Computed values

As measured, HgSe (F-43m) has a highest zone-centre phonon of 133 cm⁻¹ (90 K, Raman scattering). trigonal mercury selenide in P3<sub>2</sub>21, trigonal was studied in DFT (LDA) (remark: doubtful: it relaxed to a cell whose proportions differ from the given one's by over 8%; without LO-TO splitting), where its ω<sub>max</sub>(Γ) equals 211 cm-1.